Simulation summary

## monoclinic Sn2Ge3Se2Te3 (space group Cm), -3% biaxial strain in the (001) plane
DFT-PBEsol results
E(ε) − E(0): 12.29 meV atom⁻¹
average in-plane normal stress (+ tensile, − compressive): -2.072 GPa

## Cu7Co (space group Pmmm)
PET-OMat-S (machine-learned potential) results
shear modulus (VRH average): 53.88 GPa
Hill-averaged Young's modulus: 144.3 GPa

## Nb2WMoS8 (space group Pmm2), +1% biaxial strain in the (010) plane
GFN1-xTB (tight binding) results
remark: doubtful: it relaxed to a cell whose proportions differ from the given one's by over 8%
cell volume per atom: 17 Å^3/atom

## WS2, isolated sheet
revPBE results
EA: 3.8 eV

## orthorhombic PtNiAgCu5 (space group Pmm2)
SevenNet-0 (machine-learned potential) results
shear modulus (VRH average): 42.35 GPa
Hill-averaged Young's modulus: 116.3 GPa
Poisson's ratio (Voigt–Reuss–Hill average): 0.373
speed of sound (longitudinal, polycrystalline): 4.374 km s⁻¹
transverse acoustic velocity vT in polycrystalline form: 1.970 km s⁻¹
θD from elastic constants: 281.9 K

## PbFCl-type SrFCl
PET-OMat-S (machine-learned potential) results
shear modulus (VRH average): 23.07 GPa
Hill-averaged Young's modulus: 59.52 GPa
second-order elastic constant C11: 83.28 GPa
second-order elastic constant C12: 26.78 GPa
second-order elastic constant C13: 35.13 GPa
second-order elastic constant C33: 65.04 GPa
expt.: C11 = 93.8 GPa (ultrasonic and Brillouin scattering), C12 = 29.6 GPa (ultrasonic and Brillouin scattering), C33 = 76.8 GPa (ultrasonic and Brillouin scattering)

## YHfZr2 (space group P3m1)
MACE-MPA-0 (machine-learned potential) results
cell volume per atom: 25 Å^3/atom

## monoclinic AgCuPdSn (space group Pm), +2.4% biaxial strain in the (100) plane
LAK results
density of electronic states g(E) within roughly 0.2 eV on either side of the Fermi level: 0.335 states/eV per atom